Computed values

According to r2SCAN, orthorhombic titanium molybdenum nitride TiMo3N2 [Imm2, No. 44] (+0.75% shear strain between [010] and [100]) has a density of states within about 0.2 eV of the Fermi level of 0.339 states/eV per atom, an energy relative to the unstrained cell of 0.367 meV/atom and a shear stress of 1.329 GPa. According to r2SCAN, tetragonal In3PSb2 [I-4m2, No. 119] has a volume of 32 Å³ per atom. At the MACE-MPA-0 (machine-learned potential) level, orthorhombic AgCu3Co2Sn2 intermetallic [Amm2, No. 38] shows a shear modulus (Hill average) of 38.65 GPa, a Young's modulus (Hill average) of 103.9 GPa, a Poisson's ratio (Hill average) of 0.344, a longitudinal speed of sound in a polycrystal of 4.181 km/s, a transverse speed of sound in a polycrystal of 2.039 km/s and an elastic Debye temperature of 279.0 K. At the GLLB-SC level, GaAl3O6 [R-3] shows a theoretical band gap of 7.4 eV. In the lab, GaAl3O6 (alloy, R-3c) shows a band gap of 7.88 eV (film, XPS energy-loss onset). At the EAM (force field) level, cubic Ta3Al intermetallic [Pm-3n, No. 223] (remark: without LO-TO splitting) shows a highest zone-center phonon of 240 cm⁻¹. At the vdW-DF2 level, Hf2ZrSe3Te3 [Cm] (+2% uniaxial strain along [010], other dimensions held) shows a theoretical band gap of 0.0 eV. According to PET-MAD-S 1.6 (machine-learned potential), a two-dimensional crystal of lutetium lanthanum telluride LuLaTe6 (-0.75% biaxial strain in its plane) has an energy relative to the unstrained cell of 1.513 meV/atom and a mean in-plane stress, positive in tension of -1.392 N/m. According to r2SCAN, orthorhombic AlInPAs [Pmm2, No. 25] (+2.4% biaxial strain in the (001) plane, other dimensions held) has a theoretical band gap of 1.1 eV. According to r2SCAN+rVV10, InS [C2/m] has a lowest optical phonon at the zone centre (negative if imaginary) of 63.49 cm⁻¹. At the SevenNet-l3i5 (machine-learned potential) level, rocksalt SnSb (+0.8% biaxial strain in the (001) plane) shows an energy relative to the unstrained cell of 1.342 meV/atom and a mean in-plane stress, positive in tension of 0.890 GPa. At the HSE03 level, Fe3RhN [Pm-3m] shows a theoretical band gap of 0.0 eV. According to PBE, rhombohedral indium gallium aluminum oxide InGa2AlO6 [R3, No. 146] (-2.4% biaxial strain in the (0001) plane) (remark: doubtful) has a hole mass (harmonic mean over directions) of 3.016 m_e. According to PBEsol, Sn2La2O7 pyrochlore has an electron effective mass of 0.35 electron masses. At the PBEsol0 level, tetragonal indium aluminum nitride In2AlN3 [I-4m2, No. 119] (on the lattice of Ga2AlN3) shows a theoretical band gap of 3.0 eV. According to SevenNet-0 (machine-learned potential), hexagonal bismuth indium gallium oxide Bi2InGaO6 [P-6m2, No. 187] has an elastic constant C44 of 61.80 GPa. At the revPBE level, a two-dimensional crystal of tungsten tin sulfide WSn2S6 shows a work function of 6.0 eV. At the PBE level, cubic cadmium zinc gallium oxide CdZnGa4O8 [F-43m, No. 216] shows a volume of 11 Å³ per atom. According to PBE, hexagonal titanium germanide TiGe [P63/mmc, No. 194] has a lowest optical phonon at the zone centre (negative if imaginary) of 153.3 cm⁻¹. According to PBEsol, a two-dimensional crystal of zirconium sulfide ZrS2 (remark: without LO-TO splitting) has a highest zone-center phonon of 342 cm⁻¹. At the vdW-DF-cx level, trigonal ZnSiN2 [P3m1, No. 156] shows a formation energy of -0.8 eV per atom. At the PBEsol level, trigonal Rb3Sb2Cl9 [P321, No. 150] (remark: without LO-TO splitting) shows a highest zone-center phonon of 299 cm⁻¹. At the PBEsol level, orthorhombic ordered In0.5Al0.5N [Pmn21, No. 31] (on the lattice of GaAlN2) shows a theoretical smallest direct gap of 1.511 eV. In the lab, In0.5Al0.5N (alloy, wurtzite, P63mc) shows an optical gap of 2.56 eV (film, sputtered on sapphire, degenerate n-type 10^20-10^21 cm-3, Burstein-Moss shifted). According to SCAN, Fe2As [P4/nmm] (spins alternating (100) planes) (remark: doubtful: it includes the strain energy of another functional's geometry) has an energy relative to the ferromagnetic start of 141.1 meV per Fe atom. At the HSE06@PBE level, Zn6S3SeTe2 [P3m1] shows a theoretical band gap of 1.2 eV.